## Ge1 Ir2 Nb2 Si1 in P21/c
DFT (r2SCAN) results
E_f: -0.76 eV/atom

## C1 Hf4 N1 in I41md
DFT (PBEsol) results
V/N: 15.5 Å3/atom

## Ca8 Mn8 O32 Si7 V1 in Cm
hybrid DFT (HSE06) results
remark: the magnetic order is undecided
magnetic moment per atom: 0.02 μ_B/atom

## RbTbSe2 in R-3m
r2SCAN+rVV10 results
bulk modulus: 42 GPa

## Cu1 Hf1 Ir1 (011) surface in Cmcm
DFT (r2SCAN) results
surface energy σ: 2.19 J/m^2

## C16 Mo1 O48 Ti7 in P-1
DFT (r2SCAN) results
shear modulus μ: 28 GPa
Young's modulus (Y): 68 GPa

## GdCrO4 in I41/amd
DFT (r2SCAN) results
V/N: 13.6 Å3/atom
experiment: volume 13.66 Å³/atom (diffraction)

## In2 Mg3 Se6 in R3
hybrid DFT (HSE06) results
computed smallest valence-to-conduction band separation at the same k-point: 2.00 eV
computed band gap in the presence of spin-orbit coupling: 1.96 eV

## Lu5 Pb3 (11-22) surface in P63/mcm
DFT (r2SCAN) results
surface energy σ: 1.09 J/m^2

## Cu2 Ga2 S1 Te3 in C2, Ti dopant on a Cu site
the study of a defect (r2SCAN+rVV10, along one configuration coordinate) results
defect emission linewidth (FWHM) at T = 300 K: 0.18 eV
defect Huang-Rhys factor S: 5.0

## KTaO3 in Pm-3m
DFT (LDA) results
magnetic moment per atom: 0.00 μ_B/atom

## Ge1 In2 N4 Zn1 in Pmn21
DFT (r2SCAN) results
V/N: 13.4 Å3/atom